Highest zone-center phonon (calculated without LO-TO splitting), by material and method

RbF (Fm-3m): lab: 156 cm⁻¹ (far-infrared reflection) | calculated: LDA 173.9 cm⁻¹
α-CuInSe2: lab: 212 cm⁻¹ (unpolarised far-infrared reflectivity) | calculated: PBEsol 210.6 cm⁻¹; LDA 220.4 cm⁻¹; r2SCAN 210.6 cm⁻¹
ReO3-type ScF3: lab: 520 cm⁻¹ (powder, infrared absorption band) | calculated: PBE 432.3 cm⁻¹; LDA 488.3 cm⁻¹; r2SCAN 467 cm⁻¹
CsAuSe3 (C2/c): lab: 243 cm⁻¹ (powder, far-IR absorption) | calculated: r2SCAN+rVV10 238 cm⁻¹; r2SCAN 236.9 cm⁻¹; PBEsol 235.6 cm⁻¹